First-principles data

cubic O$_{2}$Zr (space group Fm$\bar{3}$m) / r2SCAN / enthalpy of formation: -3.7 eV atom⁻¹; vs observed: O2Zr (monoclinic, P21/c): formation enthalpy -258.5 kcal/mol, or -3.737 eV/atom (298 K)
Hf-Mo-Mn compound HfMoMn (space group Imma) / r2SCAN / density: 11.07 g/cm³ / energy relative to competing phases: 44 meV/atom / cohesive energy of the solid: 5.23 eV atom⁻¹ / DOS(E$_{F}$): 0.60 per eV per atom
hexagonal Si$_{3}$Ti$_{5}$ / r2SCAN / K$_{0}$: 148 GPa; vs observed: bulk modulus 140 GPa (single crystal, Hill average of elastic constants measured by resonance)
barium phosphide (BaP$_{3}$) (space group C2/m) / diffusion Monte Carlo on cohesion (with LDA's fixed nodes, against r2SCAN) / cohesive energy correction ΔE$_{coh}$ from diffusion quantum Monte Carlo: -0.11 eV atom⁻¹
silver tantalum fluoride (AgTa$_{2}$F$_{12}$) (space group P$\bar{1}$) / HSE06 / calculated E$_{g}$ (direct): 3.19 eV / calculated electronic band gap E$_{g}$ with SOC included: 3.18 eV
barium iron oxide (BaFe$_{2}$O$_{4}$) (space group Cmc2$_{1}$), transition: Néel / r2SCAN+U fit to orders / mean-field T_N from exchange constants fitted to magnetic orderings: 1281 K / Weiss constant from a fit to ordered spin states: -1296 K / magnon bandwidth from energy mapping: 134 meV / magnon velocity v$_{m}$ by energy-mapping analysis: 37.1 km/s
As$_{2}$Se$_{6}$SnTl$_{2}$ (space group P$\bar{3}$) / r2SCAN+rVV10 / density: 6.14 g/cm³ / energy relative to competing phases: -13 meV/atom / cohesive energy of the solid: 3.10 eV atom⁻¹
yttrium thorium silicide (YTh$_{2}$Si$_{2}$) (space group P4/mbm) / r2SCAN / K$_{0}$: 90 GPa
ZnBe2Se3 (space group Cc) / GW (G0W0 from HSE06) / calculated band-gap energy: 4.4 eV
magnesium beryllium selenide (MgBe$_{2}$Se$_{3}$) (space group Cc) / r2SCAN / enthalpy of formation: -1.1 eV atom⁻¹
barium gallium silicide (Ba$_{4}$Ga$_{3}$Si) (space group Pmm2), non-spin-polarized / r2SCAN / enthalpy of formation: -0.5 eV atom⁻¹
monoclinic Gd$_{2}$Mo$_{3}$O$_{12}$ / r2SCAN+U / stabilization energy of the best altermagnetic state over the best non-altermagnetic state: 0.0 meV per magnetic atom
silver bismuth sulfide (AgBi$_{5}$S$_{8}$) (space group C2/m) / Slack's formula on r2SCAN's elastic constants / lattice thermal conductivity at 300 K from the Slack model: 1.0 W m⁻¹ K⁻¹
copper chromium oxide (CuCrO$_{2}$) (space group R$\bar{3}$m) / spin-polarised G0W0 from HSE06 / height of the lowest empty d state above the conduction band bottom from one-shot GW on top of HSE06: 0.00 eV
aluminum tin oxide (Al$_{4}$SnO$_{7}$) (space group Pmn2$_{1}$) / HSE06 / calculated E$_{g}$ (direct): 5.08 eV / calculated electronic band gap E$_{g}$ with SOC included: 4.65 eV
strontium gold silicide (SrAu$_{3}$Si) (space group P4/nmm) / r2SCAN / K$_{0}$: 88 GPa